Calculated properties

tetragonal MnFeNi in I4mm, biaxial ε$_{∥}$ = -1.5%, (001) plane / MEAM (force field) / energy relative to the unstrained structure 3.088 meV per atom / half-trace of the in-plane stress tensor (compression negative) -2.888 GPa
cubic Ag$_{2}$InGe in Fm$\bar{3}$m / GGA-PBEsol / density of states within about 0.2 eV of the Fermi energy 0.479 states/eV per atom / ⟨v$_{F}$⟩ 9.388 10⁵ m/s / single-crystal elastic constant C11 75.37 GPa / single-crystal elastic constant C12 89.83 GPa / single-crystal elastic constant C44 8.46 GPa
hexagonal CdZnPb in P$\bar{6}$m2, under an applied pressure of 8 GPa / GGA-PBE / cell volume per atom 21.1 Å³/atom
LiTaO3 in C2/c / PBE0@PBE / theoretical direct gap E$_{g}$,dir 6.808 eV; vs measured: LiTaO3 (R3c): smallest direct gap 4.9 eV (298 K)
tetragonal TiTaAl$_{2}$ in P4/mmm / GGA-PBE / cell length a 2.837 angstrom / lattice parameter c 8.225 angstrom / ρ 7.092 g/cm^3 / ⟨d$_{NN}$⟩ 2.837 angstrom
orthorhombic TiCs2PAs in No. 71, lattice parameters set to Cs2ZrPAs values / GGA-PBE / total magnetic moment per atom 0.20 μB per atom
orthorhombic Na$_{2}$FeO$_{4}$ in Cmcm, biaxial ε$_{∥}$ = -2.4%, (001) plane / GGA-PBEsol / theoretical E$_{g}$ 0.50 eV
hexagonal TiMoN$_{2}$ in P6$_{3}$/mmc, at the lattice parameters of WMoN$_{2}$ / DFT-LDA / theoretical E$_{g}$ 0.00 eV
orthorhombic ordered WSi$_{1.5}$Ge$_{0.5}$ in Amm2, biaxial ε$_{∥}$ = +1.6%, (001) plane / PET-MAD-S 1.6 (machine-learned potential) / energy relative to the unstrained structure 8.951 meV per atom / half-trace of the in-plane stress tensor (compression negative) 6.351 GPa
rhombohedral NaBiS$_{2}$ in R$\bar{3}$m, under an applied pressure of 1.5 GPa / GW (G₀W₀@PBE) / theoretical direct gap E$_{g}$,dir 2.248 eV; vs measured: NaBiS2 (alloy, Fm-3m): band gap 1.4 eV (nanostructure, optical absorption)
trigonal SnSi$_{5}$C$_{6}$ in P3m1 / MACE-MPA-0 (machine-learned potential) (remark: without LO-TO splitting) / maximum zone-center phonon frequency (no LO-TO splitting) 838 cm^-1
trigonal AlB$_{2}$N$_{2}$P in P3m1 / GGA-PBE / formation energy from the elements -0.57 eV atom⁻¹
AgFeCo4O8 in R3m / PBE+U / cell volume per atom 10.5 Å³/atom
hexagonal MgCo$_{6}$Ga$_{6}$ in P6/mmm / DFT-LDA / density of states within about 0.4 eV of the Fermi energy 1.014 states/eV per atom / spin polarisation near the Fermi level -42.76 % / largest on-site spin moment 0.494 μ_B
hexagonal GaGe in P6$_{3}$mc / MS2 (remark: doubtful: it includes the strain energy of another functional's geometry) / formation energy from the elements 0.20 eV atom⁻¹
VS$_{2}$, two-dimensional structure, biaxially strained in plane by +1.2% / GGA-PBEsol / workfunction 5.52 eV
rhombohedral ordered PbS$_{0.5}$Se$_{0.5}$ in R$\bar{3}$m / GGA-PBE / lowest Γ-point phonon frequency excluding acoustic modes (imaginary reported as negative) 34.87 cm^-1
Co6PtNi in P-6m2 / PET-OMat-S (machine-learned potential) / incompressibility 154 GPa
rhombohedral NaCu$_{3}$O$_{2}$ in R$\bar{3}$m, under an applied pressure of 2.5 GPa / GGA-PBEsol / change in cell volume -3.025 %
monoclinic ordered Sn$_{0.5}$Ge$_{0.5}$Se$_{0.25}$Te$_{0.75}$ in Cm, uniaxial [001] strain of +1.5%, laterally clamped / r²SCAN (remark: doubtful) / CBM effective mass 0.18 m_e
trigonal Hf$_{2}$SnSe$_{6}$ in P$\bar{3}$m1 / HSE06@PBE / theoretical direct gap E$_{g}$,dir 1.663 eV
rock-salt TiC / DFT-LDA / density of states within about 0.2 eV of the Fermi energy 0.155 states/eV per atom / ⟨v$_{F}$⟩ 5.524 10⁵ m/s
trigonal ordered Hg$_{0.5}$Zn$_{0.5}$S in P3m1, under biaxial strain of -3.6% in the (0001) plane, other dimensions fixed / Stillinger-Weber (force field) (remark: without LO-TO splitting) / maximum zone-center phonon frequency (no LO-TO splitting) 484 cm^-1
tetragonal ordered CuIn$_{0.5}$Ga$_{0.5}$Se$_{2}$ in I$\bar{4}$ / PET-OMat-S (machine-learned potential) / cell volume per atom 24.0 Å³/atom